DFT results

MnRhNiAl [F$\bar{4}$3m, #216], (110)-oriented surface, 6.2 Å slab by DFT-PBEsol -> surface energy per unit area 2.06 J/m^2
CeSi$_2$ [I4$_1$/amd, #141] by DFT-HSE06 -> computed E$_g$ 0.00 eV; vs experiment: band gap = 0 eV (a metal, no gap)
RhPd [P-3m1], (10-10) surface, 9.4 Å film by DFT (LDA) (remark: doubtful: it includes the strain energy of another functional's geometry) -> surface energy per unit area 2.33 J/m^2
VCoNi [Imm2] by DFT-r2SCAN -> V/N 11.1 Å3/atom
La2Pt4CuSi3 [C222], neutral Si vacancy (5-fold site), 40-atom cell, from the pure elements by MACE-MPA-0 (machine-learned potential) (remark: doubtful) -> formation energy E$_f$ 2.22 eV
Ba6NO3F2 [C2/m], (010) surface, 5.9 Å film by DFT-HSE06 -> electron work function 2.13 eV
chalcopyrite CdSiSb$_2$ by DFT-PBEsol -> elastic stiffness constant C$_{33}$ 68.43 GPa, elastic stiffness constant C$_{44}$ 32.62 GPa, Poisson's ratio from the Hill-averaged bulk and shear moduli 0.296, aggregate compressional wave velocity V$_P$ 3.951 km/s, shear sound speed (polycrystalline) 2.128 km/s, θ$_D$ from the mean sound velocity 228.3 K
RuRhCoAl [P3m1, #156], (11$\bar{2}$0)-oriented surface, 4.1 Å slab by DFT-HSE06 -> computed E$_g$ 0.00 eV
Ag$_2$ZnSiS$_4$ [Pmn2$_1$, #31] by DFT-r2SCAN -> effective mass of electrons 0.23 m_0
Sn$_3$PtS$_3$Se$_5$ [P3m1, #156], Zr at the Pt position, 1 of 4 replaced by r2SCAN+rVV10 -> a-axis lattice constant 3.737 Å, unit cell dimension c 24.06 Å, average distance from the dopant site to its 6 nearest neighbors 2.665 Å, relative variation of the volume per atom 1.764 %
ordered In0.2Ga0.2Al0.6P [R3m] by PET-OMat-S (machine-learned potential) -> V/N 21.9 Å3/atom
Y$_2$Pt$_2$Bi [P4/mbm, #127], (100)-oriented surface, 7.9 Å slab by AM05 (remark: doubtful) -> near-Fermi-level density of states (DOS, window half-width ≈ 0.2 eV) 0.390 states/eV per atom
MgYScAl [F$\bar{4}$3m, #216] by DFT-HSE06 -> near-Fermi-level density of states (DOS, window half-width ≈ 0.4 eV) 0.479 states/eV per atom
MgCoCrS4 [Imma], Nb substituting for Cr, 1 in 4 by DFT-PBEsol (remark: doubtful) -> substitution energy E$_{sub}$ -0.25 eV
GeBi$_4$Te$_7$ [P$\bar{3}$m1, #164], Si at the Te position (site 2 of 4), 1 of 21 replaced by r2SCAN+rVV10 (remark: doubtful) -> substitution energy E$_{sub}$ 2.61 eV
Zr$_2$BN [Cmcm, #63], (001)-oriented surface, 6.4 Å slab by DFT-r2SCAN -> electron work function 3.36 eV